Computed values

* Lu₂YBiO₆ (R3, No. 146), on the lattice of Lu2BiSbO6: rev-vdW-DF2 calculated direct band gap 3.390 eV
* KTlGeCl6 (F-43m), on the lattice of CsKGeCl6: r²SCANh calculated direct band gap 3.350 eV
* K₂NaAs (F4̄3m, No. 216): PBE0-1/3 calculated direct band gap 2.355 eV
* Ag₂ZrCl₆ (R3̄, No. 148), +1% biaxial strain in the (0001) plane: r²SCAN+rVV10 calculated direct band gap 3.077 eV
* cubic perovskite SrSiO₃, at 10 GPa: BLYP calculated direct band gap 3.483 eV
* KSrRhF6 (P312): HISS calculated direct band gap 5.951 eV, arithmetic mean of the Voigt and Reuss shear moduli 21.45 GPa, isotropic Young's modulus in the Voigt–Reuss–Hill (VRH) scheme 56.98 GPa, C11 89.22 GPa, C12 51.99 GPa, C13 43.13 GPa
* CsRbCaCl₄ (I4mm, No. 107), -2.4% biaxial strain in the (001) plane: MS2 calculated direct band gap 5.868 eV
* SrZrP2O8 (C2/m): SOGGA calculated direct band gap 4.106 eV
* Ag2CdGeS4 (I-4), on the lattice of Ag2ZnGeS4: GGA-PBEsol calculated direct band gap 0.860 eV; vs experimental value: unstrained Ag2CdGeS4 (orthorhombic, Pna2_1, Pna21): band gap = 2.32 eV
* WMo₂Se₂Te₄ (P3m1, No. 156), +2% biaxial strain in the (0001) plane: HISS calculated direct band gap 0.600 eV
* LiZrIrSn (F4̄3m, No. 216): r²SCAN calculated direct band gap 2.231 eV
* MgZn₅Te₆ (Pmm2, No. 25): PBEsol+D3(BJ) calculated direct band gap 1.263 eV
* TiRuAl₂ (F4̄3m, No. 216), +2.4% biaxial strain in the (001) plane, other dimensions held: DFT-LDA calculated direct band gap 0.372 eV
* wurtzite CdS (P6₃mc, No. 186), -2.25% uniaxial strain along [1-100], other dimensions held: DFT-LDA calculated direct band gap 1.242 eV; vs experimental value: unstrained CdS (hexagonal, P63mc): band gap = 2.42 eV
* RbO₃Cl (R3m, No. 160): RS-DDH calculated direct band gap 9.074 eV
* 3R-MoSe₂, -3% uniaxial strain along [11-20], other dimensions held: DFT-LDA calculated direct band gap 1.718 eV; vs experimental value: unstrained MoSe2 (P63/mmc): smallest direct gap = 1.55 eV (single crystal, 300 K, A exciton transition energy, exciton binding not added, piezoreflectance)
* SrCaPI (R3m): HSE calculated direct band gap 2.632 eV, directional harmonic mean hole mass ⟨1/m_h*⟩⁻¹ 0.727 m_e
* MgZnO₂ (I4₁/amd, No. 141): evGW@r²SCAN calculated direct band gap 5.974 eV; vs experimental value: MgZnO2 (alloy, P63mc): band gap = 4.5 eV (film)
* Cd₃ZnTe₃S (Pmm2, No. 25): TASK calculated direct band gap 1.682 eV
* HgCd₄SSe₄ (R3m, No. 160): optB88-vdW (remark: doubtful: the gap is so narrow that the bands may be crossed or inverted) calculated direct band gap 0.078 eV
* Ca2CdTeO6 (Fm-3m): GGA-PBEsol calculated direct band gap 1.587 eV; vs experimental value: Ca2CdTeO6 (P21/c): band gap = 3.9 eV (powder, diffuse reflectance)
* InGa2AlAs4 (Cm): DD-r²SCANH calculated direct band gap 1.406 eV
* Sc3BiSe4Te2 (Cm): rVV10 calculated direct band gap 0.877 eV
* BeOsSi (I4mm, No. 107): r²SCAN calculated direct band gap 1.713 eV
* BaAg2P4 (Fddd): HSEsol calculated direct band gap 0.919 eV
* Ga₂Se₂Te (I4₁md, No. 109), -4.5% biaxial strain in the (110) plane: r²SCANh calculated direct band gap 2.452 eV, strain energy per atom 19.53 meV atom⁻¹, mean in-plane normal stress in the tension-positive convention -2.589 GPa
* Ga₂Te₅ (I4/m, No. 87), +1.2% biaxial strain in the (001) plane: r²SCAN calculated direct band gap 1.417 eV; vs experimental value: Ga2Te5 (I4/m): smallest direct gap = 1.36 eV (film, optical absorption corrected for scattering)
* In₄N₂PAs (Pmm2, No. 25): Hartree-Fock+SOC calculated direct band gap 4.523 eV
* sulvanite-type Cu₃VTe₄: TM calculated direct band gap 0.922 eV
* Ag₃Au₃H₄F₂ (Cm, No. 8): vdW-DF2 calculated direct band gap 1.963 eV
* TiP₂O₆F₂ (P3̄, No. 147): HSE06+D3 calculated direct band gap 4.668 eV
* Mo3WO12 (P1), +3% biaxial strain in the (001) plane: HSE calculated direct band gap 2.828 eV, strain energy per atom -0.591 meV atom⁻¹, mean in-plane normal stress in the tension-positive convention -1.722 GPa